Calculated properties

formula, symmetry, system, theory, remark, result, experiment
ordered Mg₀.₂Zn₀.₈O, "R3m, rhombohedral", "biaxial ε_∥ = -1%, (101̄0) plane", DFT-PBEsol, -, lattice constant c 39.00 Å; density 5.173 g/cm³; mean distance to the nearest neighbour 1.966 Å; shortest distance from Zn to its first shell of neighbours 1.966 Å; longest distance from Zn to its first shell of neighbours 1.976 Å; strain normal to the (10-10) plane 1.111 %, -
alpha-GaPO₄, "P3₁21, trigonal", "biaxial ε_∥ = +2.4%, (0001) plane", PBE+D3(BJ), doubtful, hole mass (harmonic mean over directions) 5.244 m_e, -
ordered CdSe₀.₅Te₀.₅, "P3m1, trigonal", -, PET-MAD-S 1.6 (machine-learned potential), -, energy of formation -0.66 eV per atom, -
ordered Ti₀.₅Zr₀.₅O₂, "Pmn2₁, orthorhombic", -, DFT-PBEsol, -, volume 11.5 Å³ per atom, -
tetragonal BaO2, I4/mmm, -, DFT-PBE, -, volume 17.0 Å³ per atom, volume 16.33 Å³/atom (diffraction)
AgLiCuS₂, "I4̄m2, tetragonal", P = 4 GPa, DFT-PBEsol, -, change in volume -5.223 %, -
SrCdCr₄O₈, "Immm, orthorhombic", -, PBE+U, -, lattice constant a 3.840 Å; lattice constant b 8.294 Å; lattice constant c 11.94 Å, -
CdSnSTe, "R3m, rhombohedral", -, DFT-r2SCAN, -, calculated band gap 0.00 eV, -
MoCu₂Al, "F4̄3m, cubic", -, SevenNet-0 (machine-learned potential), without LO-TO splitting, top optical phonon 293 cm⁻¹, -
Al₂NP, "P3m1, trigonal", "biaxial ε_∥ = -2%, (0001) plane", AM05, without LO-TO splitting, top optical phonon 644 cm⁻¹, -
RuNiAl₂, "P4/mmm, tetragonal", +1.6% [001] uniaxial strain, DFT-PBE, -, mean transverse strain -0.442 %, -
CuBS₂, "I4̄2d, tetragonal", "+2.4% biaxial strain parallel to (001), zero out-of-plane strain", DFT-PBEsol, -, mean distance to the nearest neighbour 2.046 Å; shortest distance from S to its first shell of neighbours 1.964 Å; longest distance from S to its first shell of neighbours 1.964 Å, -
Ge3Si3N8, Cc, -, DFT-PBE, doubtful, hole mass (harmonic mean over directions) 1.514 m_e, -
Mo4SSe7, Pm, "+3% biaxial strain in the (001) plane, other dimensions held", DFT (LDA), -, hole mass (harmonic mean over directions) 0.795 m_e, -
Pb2SnTiO6, P4mm, -1.5% biaxial strain in the (001) plane, DFT-PBE, -, volume 14.3 Å³ per atom, -
TaW₂MoSi₈, "P2/m, monoclinic", -, PET-MAD-S 1.6 (machine-learned potential), -, lowest optical phonon at the zone centre (negative if imaginary) 135.5 cm⁻¹, -
CsPbIF₂, "P4/mmm, tetragonal", -, DFT-PBEsol, -, mean electron mass 0.23 electron masses, -
Ga₂AlSb₃, "P3m1, trigonal", "biaxial ε_∥ = -1.6%, (0001) plane", DFT-PBE, -, "energy relative to the unstrained cell 5.819 meV/atom; mean in-plane stress, positive in tension -1.921 GPa", -
TiS₂, "P3̄m1, trigonal", -, PBE+D3(BJ), -, lowest optical phonon at the zone centre (negative if imaginary) 165.2 cm⁻¹, -
In3GaSe2S2, P3m1, -, PBE+D3(BJ), -, calculated band gap 0.58 eV, -
TaNbCN, "P6̄m2, hexagonal", "biaxial ε_∥ = -1%, (0001) plane", PET-MAD-S 1.6 (machine-learned potential), -, "energy relative to the unstrained cell 3.897 meV/atom; mean in-plane stress, positive in tension -5.674 GPa", -
GeS, -, "2D form, ε_yy = +2.4%, other strain components zero, y in-plane and ⊥ shortest lattice vector", DFT-PBEsol, -, lowest optical phonon at the zone centre (negative if imaginary) 86.82 cm⁻¹, -
orthorhombic perovskite BaTiO₃, -, -, DFT-HSE06, -, calculated smallest direct gap 3.805 eV, "BaTiO3 (tetragonal, P4mm): smallest direct gap 3.05 eV (single crystal, 298 K, from k^2 extrapolation, optical absorption edge)"
Cu₂ZrPd, "P4/mmm, tetragonal", -, DFT-PBEsol, -, volume 14.8 Å³ per atom, -
Pd₂InBi, "Pmn2₁, orthorhombic", -, DFT (LDA), -, density of states within about 0.2 eV of the Fermi level 0.439 states/eV per atom, -
LuInGa₂O₆, "R3, rhombohedral", -, MACE-MPA-0 (machine-learned potential), -, elastic constant C44 68.08 GPa; Poisson's ratio (Hill average) 0.321; longitudinal speed of sound in a polycrystal 6.017 km/s; transverse speed of sound in a polycrystal 3.091 km/s; elastic Debye temperature 454.6 K, -
Ag2PdSn, Pm, +1.6% uniaxial strain along [100], DFT-PBE, -, "density of states within about 0.2 eV of the Fermi level 0.373 states/eV per atom; energy relative to the unstrained cell 0.659 meV/atom; uniaxial stress, positive in tension 0.668 GPa", -
SnSi₅Ge₅C, "Pm, monoclinic", +1% [100] uniaxial strain, DFT-PBEsol, -, lattice constant a 6.724 Å; lattice constant b 3.808 Å; lattice constant c 9.509 Å; density 4.325 g/cm³; mean distance to the nearest neighbour 2.261 Å; shortest distance from Sn to its first shell of neighbours 2.222 Å, -
Cr₆FeNi, "Pm3̄, cubic", -, DFT-PBE, -, net moment 0.26 μB per atom, -
SnSb₂S₂Te₂, -, "2D form, strained -0.5% along both in-plane axes", DFT-PBEsol, doubtful, electron affinity 4.08 eV, -
BiSbTe₃, "Immm, orthorhombic", -, MACE-MPA-0 (machine-learned potential), -, energy of formation -0.08 eV per atom, -
LaYAl2O6, P4/mmm, -, DFT-r2SCAN, -, volume 10.4 Å³ per atom, -